DFT results

crystal & space group & case & method & remark & result & measured \\
\hline
CaSe & Fm-3m & on the lattice of PbSe & rev-vdW-DF2 & without LO-TO splitting & ω$_{max}$(Γ) 124 cm^-1 & unstrained CaSe (Fm-3m): highest zone-centre phonon 168 cm⁻¹ (single crystal, infrared reflection) \\
TiSiO$_4$ & Cmmm & - & GGA-PBEsol & - & density 4.253 g cm⁻³; mean nearest-neighbour distance 1.825 Å; unit-cell parameter a 6.239 Å; b-axis length 6.295 Å; lattice parameter c 2.783 Å; average Ti-site bond length (6 nearest neighbors) 1.939 Å & - \\